Simulation summary

Calculations on Zr$_5$C$_4$O (space group #12) with PBEsol yield an electronic density of states near the Fermi level (within about 0.4 eV) of 0.294 states/eV per atom. With HSE06, we obtain for Hf$_{Zr}$ in Rb$_2$ZrCl$_2$I$_4$ (space group #12) (1 in every 4 substituted) a theoretical largest energy gap near the Fermi level of 2.954 eV and a theoretical occupied-unoccupied gap of 2.954 eV. With LDA, we obtain for Pt$_{Pd}$ (site 1 of 3) in Sr$_2$Pd$_4$InAs$_3$ (space group #21) (1 in every 12 substituted) (remark: doubtful: it includes the strain energy of another functional's geometry) a substitution energy of 0.18 eV. With r2SCAN+rVV10, we obtain for neutral V$_{Na}$ (site 1 of 2) in Na$_2$ZnO$_2$ (space group #14) (pure-element reservoirs, 40-atom supercell) a formation enthalpy of 3.26 eV. In the lab, Co3PdN (Pm-3m) shows a = 3.806 Å (film, synchrotron X-ray diffraction). With r²SCAN, we obtain for Co3PdN (space group Pm-3m) a unit-cell edge length a of 3.790 Å. Calculations on Bi$_2$SiO$_5$ (space group #36) with GW (G₀W₀@HSE06) yield a 50th-percentile optical transition energy of 8.816 eV. Calculations on neutral Cr$_{Fe}$ in Cr$_2$FeGaN (space group #123) (30-atom supercell) with r2SCAN+rVV10 yield a net spin magnetization integrated over the cell of 42.63 μ_B and a max. atomic spin moment m$_s$ of 2.401 μ_B. In experiments on Al2Te3 (phase not stated), the band gap is 2.4 eV. Calculations on Al2Te3 (space group I41md) with HISS yield a theoretical largest energy gap near the Fermi level of 2.745 eV and a theoretical occupied-unoccupied gap of 2.745 eV. With OFR2, we obtain for the (10-10) surface of AuSn$_2$Sb (space group #166) (slab thickness = 7.3 Å) a vacuum work function of 4.25 eV. With PET-MAD-S 1.6 (machine-learned potential), we obtain for the (001) surface of CdTe (space group #136) (slab thickness = 11.5 Å) a surface formation energy of 0.29 J/m². Calculations on YSi3 (space group I4/mmm) with r2SCAN+SOC yield an electronic density of states near the Fermi level (within about 0.4 eV) of 0.334 states/eV per atom. With r²SCAN, we obtain for the (110) surface of Cs$_2$AgRhF$_6$ (space group #225) (slab thickness = 6.2 Å) a theoretical E$_{gap}$ of 1.51 eV. Calculations on Zr$_{Sc}$ (next to 6 Cl) in Sc$_7$NiCl$_{12}$ (space group #148) (1 in every 14 substituted) with HSE06 yield a theoretical occupied-unoccupied gap of 0.445 eV, a net spin magnetization integrated over the cell of 3 μ_B and a max. atomic spin moment m$_s$ of 1.219 μ_B. With PBEsol, we obtain for neutral V$_{N}$ in Sr$_4$Au$_2$N (space group #139) (pure-element reservoirs, 35-atom supercell) a formation enthalpy of 1.09 eV. With PBEsol, we obtain for the (100) surface of AuAg$_2$In (space group #139) (slab thickness = 6.1 Å) an electronic density of states near the Fermi level (within about 0.2 eV) of 0.339 states/eV per atom. Calculations on an isolated sheet of NbS$_2$Br$_2$ (space group #12) (3-layer slab) with r2SCAN+D3(BJ) yield a cleavage energy of 0.27 J/m². With r²SCAN, we obtain for MgLaPdSi$_2$ (space group #119) an atomic volume of 19.3 Å3/atom. Calculations on Mo$_{Ir}$ in CsCl-type IrAl (25% Mo doping) with PBEsol+DMFT yield a maximum long-time d-shell magnetic moment in the paramagnetic phase of 0.465 μ_B and an instantaneous d-shell moment (maximum over sites) of 1.790 μ_B. With rev-vdW-DF2, we obtain for an isolated sheet of ordered ZrS$_{0.5}$Se$_{1.5}$ (space group #31) (1 layer thick) an ionization potential of 5.97 eV. With HSE06, we obtain for SbAs3N4O4 (space group P1) (remark: doubtful) a directional harmonic mean hole mass ⟨1/m$_h$*⟩⁻¹ of 2.167 m₀. Calculations on the (001) surface of K$_2$VBr$_6$ (space group #12) (slab thickness = 5.9 Å) with r²SCAN yield a max. atomic spin moment m$_s$ of 1.087 μ_B. With PBEsol, we obtain for ordered RhNiAs$_{0.5}$P$_{0.5}$ (space group #99) an electronic density of states near the Fermi level (within about 0.4 eV) of 0.234 states/eV per atom. With mBEEF, we obtain for Se$_{P}$ (site 1 of 6) in ordered In$_{0.5}$Al$_{0.5}$P (space group #8) (1 in every 18 substituted) (remark: doubtful: it includes the strain energy of another functional's geometry) a substitution energy of 0.83 eV. Calculations on neutral Pb$_{Se}$ (next to 6 Sn) in Pb$_3$Sn$_3$S$_4$Se$_2$ (space group #156) (pure-element reservoirs, 36-atom supercell) with HSE06 (remark: doubtful: it includes the strain energy of another functional's geometry) yield a formation enthalpy of 2.52 eV.